Computed values

r2SCAN+rVV10 gives Pb₃GeSe₄ in Pm3̄m, #221 a volume of 27 Å³ per atom.
r2SCAN+rVV10 predicts that the (410) surface plane of barium yttrium oxide in Pnma, #62 has a surface energy of 1.4 J/m².
DFT-r2SCAN predicts that the (311̄) surface plane of calcium gallium oxide CaGa₄O₇ in C2/c, #15 has a surface energy of 1.1 J/m².
the study of doping limits (r2SCAN, against HSE06's band edges) gives antiferrodistortive STO a p-type doping limit above the valence-band top of 1.11 eV and a n-type doping limit below the conduction-band bottom of -1.24 eV.
DFT-HSE06 predicts that the calcium indium oxide Ca₃In₂O₆ in Pmc2₁, #26 has a calculated least direct gap of 3.84 eV, a density of 5.07 g/cm³ and an energy above competing phases of 32 meV/atom.
DFT-HSE06 predicts that Mg₄Sb₂O₉ in P3̄c1, #165 has a calculated least direct gap of 4.85 eV.
the study of doping limits (r2SCAN, against HSE06's band edges) gives the magnesium cadmium sulfide Mg₂CdS₃ in Cmc2₁, #36 a p-type doping limit above the valence-band top of 0.32 eV and a n-type doping limit below the conduction-band bottom of -0.167 eV.
the study of doping limits (r2SCAN, against HSE06's band edges) gives Sr3Ga3Ge2SbO14 in P321 a n-type doping limit below the conduction-band bottom of 0.52 eV and a p-type doping limit above the valence-band top of 1.76 eV.
DFT-r2SCAN gives the copper magnesium indium sulfide CuMg₂InS₄ in I4̄2m, #121 a volume of 22 Å³ per atom.
DFT-r2SCAN predicts that Sc4GaS2 in Cmcm has a magnetic moment of 0.0 μB per atom.
r2SCAN+rVV10 predicts that NaGaGeS4 in I-4 has a shear modulus of 12 GPa and a Young's modulus of 31 GPa.
r2SCAN+rVV10 predicts that the lead tungsten selenide Pb₃₁WSe₃₂ in Fmm2, #42 has a shear modulus of 24 GPa and a Young's modulus of 63 GPa.
GW (G0W0 from HSE06) gives the praseodymium dysprosium indium oxide Pr₁₇Dy₆InO₃₆ in P1, #1 (start: HSE06) (remark: 4f levels left out) a calculated band gap of 5.8 eV.
DFT-r2SCAN gives the europium zirconium sulfide Eu₅Zr₃S₁₂ in P6̄2m, #189 a shear modulus of 35 GPa and a Young's modulus of 90 GPa.
DFT-r2SCAN gives the (211) surface plane of zirconium sulfide Zr₃S in P4₂/n, #86 a surface energy of 1.5 J/m².
HSE06+D3 predicts that BiAs3Te6 in R3m has a magnetic moment of 0.0 μB per atom.
DFT-r2SCAN gives the zinc gallium oxide Zn₂Ga₂O₅ in R3m, #160 a bulk modulus of 184 GPa.
DFT-HSE06 predicts that rock-salt strontium selenide in Fm3̄m, #225 has a calculated band gap of 3.1 eV. When it is measured, the band gap is 3.81 eV (NaCl structure, 2 K, indirect, X-Gamma).
DFT-HSE06 predicts that Hg2CdZnS4 in I-42m has a calculated least direct gap of 1.37 eV, a density of 6.08 g/cm³ and an energy above competing phases of 8 meV/atom.
DFT-r2SCAN gives the U-Fe-Al compound UFe₂Al₁₀ in Cmcm, #63 a density of 5.16 g/cm³, an energy above competing phases of -15 meV/atom, a cohesive energy of 4.15 eV/atom and a states at Fermi level of 0.45 per eV per atom.
r2SCAN+rVV10 gives Ag2CdSiS4 in Pmn21 a shear modulus of 15 GPa and a Young's modulus of 42 GPa.
G0W0 from r2SCAN gives ZnBe2Se3 in Cc a calculated excess of the least direct gap over the band gap by G0W0, before the exciton of 0.27 eV.
DFT-r2SCAN gives the manganese ruthenium silicide MnRu₆Si₅ in Cmmm, #65 a magnetic moment of 0.0 μB per atom.
DFT-r2SCAN predicts that the palladium lead telluride Pd₃Pb₂Te in Cmcm, #63 has a volume of 22 Å³ per atom.
the study of a defect (r2SCAN, against HSE06's band edges) predicts that an interstitial bromine atom (Brᵢ) in ordered CuInSe₀.₅S₁.₅ in C2, #5 has a defect's formation energy in mid-gap, under the growth that favours it of 3.44 eV and an interstitial's formation energy in mid-gap, from its element of 2.36 eV.
r2SCAN+U gives the magnesium vanadium oxide MgVO₂ in R3̄m, #166 a magnetic moment of 0.0 μB per atom.
DFT-HSE06 gives cadmium iodide in I4̄2d, #122 a calculated least direct gap of 3.35 eV and a calculated band gap with spin-orbit coupling of 3.00 eV. Experimentally, CdI2 (P63mc) has a smallest direct gap of 3.8 eV (at an unstated temperature, by optical reflectivity, on a single crystal). Experimentally, CdI2 (phase not stated) has a band gap of 3.5 eV.
r2SCAN+rVV10 predicts that Tl2Se2S in P21/c has a magnetic moment of 0.0 μB per atom.
a hybrid's calculation of manganese's light (HSE06 ΔSCF on r2SCAN+U's structure, scaled to measurement) predicts that the calcium hafnium oxide Ca₂HfO₄ in Pbam, #55 has an energy of Mn²⁺'s emission of 1.599 eV.
DFT-r2SCAN predicts that the (031) surface of Bi2O2S in Pnnm has a surface energy of 0.5 J/m².
r2SCAN+rVV10 gives Co₂AsTe₂ in P6₃/mmc, #194 a density of 7.85 g/cm³, an energy above competing phases of 43 meV/atom, a cohesive energy of 3.78 eV/atom and a states at Fermi level of 0.47 per eV per atom.
r2SCAN+rVV10 gives an interstitial copper atom (Cuᵢ) in ordered Cd₀.₂Zn₀.₈Te₀.₈S₀.₂ in Imm2, #44 (remark: may include the filling of a band) a binding energy of one added Cu atom of -2.30 eV.